Simulation summary

We ran PBE on Mg2 S3 Se1 Zn2 [P3m1] and found that its formation energy per atom is -1.06 eV per atom.
When B20 NiSi is calculated with PBEsol (remark: without LO-TO splitting), the maximum zone-center phonon frequency (no LO-TO splitting) is 385 cm-1. In experiments on NiSi (Pnma), the highest zone-centre phonon is 398 cm⁻¹ (film, Raman scattering at room temperature).
We ran PBEsol+U on Al1 Bi2 Mn1 O6 [P4/mmm] (at 8 GPa) and found that its D(E) averaged from about 0.2 eV below to about 0.2 eV above E_F is 0.088 states/eV per atom, its electron spin polarization in an energy window around E_F is 62.65 % and its maximum site-projected spin moment is 3.810 μ_B.
We ran r2SCAN on spinel MnIn2O4 and found that its maximum site-projected spin moment is 4.520 μ_B.
We ran B3LYP on MgZn4S5 [I-4m2] and found that its calculated band gap is 3.67 eV.
When Al1 H4 Na1 [P4_2/nmc] is calculated with MACE-MPA-0 (machine-learned potential) (remark: without LO-TO splitting), the maximum zone-center phonon frequency (no LO-TO splitting) is 1796 cm-1. As measured, Al1 H4 Na1 (I41/a) has a highest zone-centre phonon of 1762 cm⁻¹ (Raman).
When YInAl6O12 [P1] is calculated with PBE, the mean atomic volume is 11.1 Å^3/atom.
We ran LDA on ZnAl2O4 spinel [Fd-3m] (+2.4% biaxial strain in the (001) plane) and found that its conduction-band effective mass is 0.34 m_0.
We ran PBE on Hf1 O6 Sr2 Zr1 [Amm2] and found that its calculated direct band gap is 3.874 eV.
When Cd1 Ge1 Sb2 Se5 [P3m1] is calculated with rev-vdW-DF2, the mean atomic volume is 25.3 Å^3/atom.
When C2 Co1 Mn1 O6 [R-3] is calculated with PET-OMat-S (machine-learned potential) (remark: not the ground state), the bulk elastic modulus is 105 GPa.
We ran PBE on Ta3NbO10 [Pmm2] (+4.5% uniaxial strain along [001]) and found that its mean atomic volume is 13.0 Å^3/atom.
When ordered Sc0.5In0.5N [P4/mmm] is calculated with PBEsol (remark: without LO-TO splitting), the maximum zone-center phonon frequency (no LO-TO splitting) is 507 cm-1.
When a 2D sheet of S1 Se1 Zr1 is calculated with r2SCAN, the hole eff. mass (directional harmonic avg.) is 0.237 m_0.
We ran PBE on YInN2 [R-3m] (on the lattice of ScInN2) and found that its calculated direct band gap is 2.821 eV.
When wurtzite CuI [P63mc] (+1% uniaxial strain along [0001]) is calculated with LDA, the mean atomic volume is 25.4 Å^3/atom. Experiment gives unstrained CuI (P63mc) a volume of 28.51 Å³/atom (diffraction).